DFT results

compound; space group; system; theory; result; experiment
MnB2VO6; #148; -; PBEsol; E_f -2.24 eV/atom; -
HfTi3N4; #12; +1.5% isotropic strain within the (001) plane; r2SCAN; cell volume per atom 10.3 Å³/atom; -
In5N2P3; #8; -1% isotropic strain within the (11-20) plane; PBEsol; cell volume per atom 20.9 Å³/atom; -
rock salt silver chloride; -; -; PBE; cell volume per atom 22.0 Å³/atom; volume 21.33 Å³/atom (diffraction)
CSi3; P3m1; +1.2% biaxial strain in the (0001) plane; GFN1-xTB (tight binding); cell volume per atom 16.5 Å³/atom; -
TiWO5; #38; -; PBE; cell volume per atom 13.3 Å³/atom; -
Rb2SeCl3I3; #160; at 6 gigapascals; HSE06; theoretical minimum direct energy gap 1.586 eV; -
Pb2HfSnO6; R3m; -; HSE06@PBE; theoretical minimum direct energy gap 4.546 eV; -